Simulation summary

Q: What does TPSS give for Cd$_3$BeS$_4$ (P-43m)?
A: The volume per atom is 22.6 Å³/atom.

Q: What does MACE-MPA-0 (machine-learned potential) give for Ni$_6$PdCo$_2$Fe$_3$ (Pmm2)?
A: The G$_{Hill}$ is 93.05 GPa, the Hill-averaged Young's modulus is 240.8 GPa, the ν$_H$ is 0.294, the longitudinal sound velocity v$_l$ (polycrystalline) is 6.008 km s⁻¹, the polycrystalline transverse sound velocity is 3.247 km s⁻¹ and the elastic Debye temperature θ$_D$ is 475.7 K.

Q: What does r2SCAN give for S2 Se2 V1 W1 (P-6m2, no. 187)?
A: The N(E) within ~0.2 eV of E$_F$ is 0.282 states/eV per atom, the near-E$_F$ spin polarization is -43.08 % and the maximum local spin moment is 0.981 μ_B.

Task: estimate the LDA result for TiHf$_2$Si$_2$ (C2/m) (remark: doubtful: it includes the strain energy of another functional's geometry).
Answer: enthalpy of formation -0.72 eV/atom

Task: estimate the TM result for In$_5$Ag (Cmmm).
Answer: N(E) within ~0.2 eV of E$_F$ 0.431 states/eV per atom

In the lab, Mn2LaSr2O7 (bilayer Ruddlesden-Popper, tetragonal, type-A AFM, I4/mmm) shows an ordered moment of 2.63 μB (for Mn, 20 K, single crystal neutron diffraction).
Q: What does SOGGA11 give for Mn$_2$LaSr$_2$O$_7$ (I4mm) (spin-polarized, FM)?
A: The N(E) within ~0.4 eV of E$_F$ is 0.167 states/eV per atom, the near-E$_F$ spin polarization is 24.40 % and the maximum local spin moment is 3.104 μ_B.

Experimentally, unstrained Sb2Te3 (R-3m) has a volume of 31.24 Å³/atom (diffraction).
Task: estimate the r2SCAN result for Sb2Te3 (R-3c) (+1% uniaxial strain along [1-100]).
Answer: volume per atom 36.4 Å³/atom

Task: estimate the r2SCAN result for ZrRu5Si4 (P4/mmm).
Answer: ρ$_{calc}$ 8.835 g/cm³, avg. NN distance r$_{NN}$ 2.526 Å, cell length a 2.943 Å, unit-cell parameter c 15.38 Å and mean bond length between the Zr site and its 14 nearest neighbours 2.942 Å

Task: estimate the r2SCAN result for Pt$_4$Pd$_2$Ge$_3$ (Amm2) (uniaxially strained by +1% along [010]).
Answer: computed electronic band gap 0.00 eV

Q: What does PBEsol give for Al$_7$Co$_2$Nb$_2$Ta (Cm)?
A: The volume per atom is 14.7 Å³/atom.

Q: What does r2SCAN+D3(BJ) give for MoNb$_2$Te$_6$ (C2/m) (biaxially strained by +1% in the (100) plane, cell otherwise fixed)?
A: The avg. NN distance r$_{NN}$ is 2.727 Å, the shortest center-to-vertex distance in the Nb coordination polyhedron is 2.649 Å and the largest Nb–ligand distance in the first coordination shell is 3.250 Å.

Task: estimate the LDA+U result for BiCuO$_2$ (P2$_1$/m).
Answer: volume per atom 15.3 Å³/atom